Computed values

| Compound | Space group | Functional | Formation energy per atom [eV per atom] | expt. |
|---|---|---|---|---|
| rhombohedral Ga2Co6Mn3Ge6 | R-3m | r2SCAN | -0.04 | - |
| trigonal Al2CoF9 | P-3m1 | r2SCAN+U | -3.27 | - |
| NaNb3Se6 | P6322 | r2SCAN+rVV10 | -1.11 | - |
| trigonal Sr2S | P-3m1 | PBE | -1.34 | - |
| ReGaSi | P3212 | r2SCAN | -0.21 | - |
| gamma-PbCsI3 | Pnma | r2SCAN+rVV10 | -1.17 | formation enthalpy = -538.9 kJ/mol, or -1.117 eV/atom (solution calorimetry in DMSO) |
| LuCd2TaO6 | C2/m | r2SCANh | -2.58 | - |
| layered perovskite ZnK2F4 | - | PBE | -2.60 | - |
| orthorhombic PtNiTbGe | Pna2_1 | PBE | -0.83 | - |
| wurtzite-kesterite ZnCu2GeSe4 | - | r2SCAN | -0.43 | - |
| tetragonal CrLiGeO4 | P-4m2 | r2SCAN+U | -2.21 | - |
| Sb2O3 | P-3m1 | PBE | -0.94 | Sb2O3 (phase not stated): formation enthalpy = -168.4 kcal/mol (298 K) |